{"compound": "Li4C2PN3", "space_group": "Amm2", "method": "DFT (PBEsol)", "length of lattice vector a [Å]": 5.690, "cell parameter along the b axis [Å]": 5.631, "c [Å]": 8.967, "mass density [g/cm3]": 1.442, "mean distance to the closest neighbouring atom [Å]": 1.607, "shortest center-to-vertex distance in the C coordination polyhedron [Å]": 1.218}
{"compound": "HfS3", "space_group": "P21/m", "method": "PBE+D3(BJ)", "length of lattice vector a [Å]": 5.045, "cell parameter along the b axis [Å]": 3.573, "c [Å]": 8.876, "mass density [g/cm3]": 5.746, "mean distance to the closest neighbouring atom [Å]": 2.333, "conventional-cell β [degrees]": 97.12, "expt.": "a = 5.114, b = 3.608, c = 8.974 Å (monoclinic ZrSe3-type, powder XRD, on the paper's own axes), density 5.7 g/cm³"}
{"compound": "NiPd2PtGe4", "space_group": "Pm", "system": "(001)-plane biaxial strain: -0.5%", "method": "DFT (PBE)", "length of lattice vector a [Å]": 5.665, "cell parameter along the b axis [Å]": 3.613, "c [Å]": 6.216, "mass density [g/cm3]": 9.884, "mean distance to the closest neighbouring atom [Å]": 2.465, "shortest center-to-vertex distance in the Pd coordination polyhedron [Å]": 2.437}
{"compound": "rhombohedral GeTe", "system": "(11-20)-plane biaxial strain: -1.5%", "method": "DFT (PBEsol)", "length of lattice vector a [Å]": 4.123, "c [Å]": 10.33, "mass density [g/cm3]": 6.490, "mean distance to the closest neighbouring atom [Å]": 2.810, "shortest center-to-vertex distance in the Te coordination polyhedron [Å]": 2.810, "distance from Te to its farthest first-shell neighbor [Å]": 3.096, "expt.": "unstrained GeTe (R3m): density 6.2 g/cm³ (approximate); unstrained GeTe (rhombohedral, R3m): a = 4.156, c = 10.663 Å"}
{"compound": "Zn6S4TeSe", "space_group": "R3", "method": "DFT (PBEsol)", "length of lattice vector a [Å]": 6.749, "c [Å]": 19.20, "mass density [g/cm3]": 4.782, "mean distance to the closest neighbouring atom [Å]": 2.354}
{"compound": "ZrMnO3", "space_group": "R3c", "method": "PBE+U", "length of lattice vector a [Å]": 5.453, "c [Å]": 14.60}
{"compound": "Fe3Co2Ni", "space_group": "P-3m1", "system": "+2.25% biaxial strain in the (0001) plane", "method": "DFT (PBEsol)", "length of lattice vector a [Å]": 4.045, "c [Å]": 4.785, "mass density [g/cm3]": 8.426, "mean distance to the closest neighbouring atom [Å]": 2.390, "shortest center-to-vertex distance in the Ni coordination polyhedron [Å]": 2.392, "distance from Ni to its farthest first-shell neighbor [Å]": 2.475}
{"compound": "anti-NiAs-type NbN", "system": "P = 20 GPa", "method": "DFT (PBE)", "length of lattice vector a [Å]": 2.928, "c [Å]": 5.461, "mass density [g/cm3]": 8.760, "mean distance to the closest neighbouring atom [Å]": 2.173, "shortest center-to-vertex distance in the N coordination polyhedron [Å]": 2.173, "distance from N to its farthest first-shell neighbor [Å]": 2.173, "expt.": "NbN (phase not stated) at ambient pressure: density 8470 kg/m³; NbN (δ', anti-NiAs type, P63/mmc) at ambient pressure: a = 2.968, c = 5.535 Å (nominal formula, NbNx)"}
{"compound": "V2CoC2", "space_group": "Pnnm", "method": "DFT (PBE)", "length of lattice vector a [Å]": 6.933, "cell parameter along the b axis [Å]": 8.574, "c [Å]": 3.002}
{"compound": "SrSiSb", "space_group": "R3", "method": "DFT (PBEsol)", "length of lattice vector a [Å]": 10.30, "c [Å]": 11.40, "mass density [g/cm3]": 4.521, "mean distance to the closest neighbouring atom [Å]": 2.760, "shortest center-to-vertex distance in the Sr coordination polyhedron [Å]": 3.110, "distance from Sr to its farthest first-shell neighbor [Å]": 3.768}
{"compound": "Nb2TaCaO6", "space_group": "Amm2", "system": "(100)-plane biaxial strain: -4.5%", "method": "DFT (PBEsol)", "length of lattice vector a [Å]": 2.994, "cell parameter along the b axis [Å]": 11.16, "c [Å]": 6.993, "mass density [g/cm3]": 7.144, "mean distance to the closest neighbouring atom [Å]": 1.995, "shortest center-to-vertex distance in the Nb coordination polyhedron [Å]": 1.891}
{"compound": "Ni2Sr3O5", "space_group": "Cm", "method": "PBE+U", "length of lattice vector a [Å]": 21.63, "cell parameter along the b axis [Å]": 3.911, "c [Å]": 3.517, "conventional-cell β [degrees]": 99.40}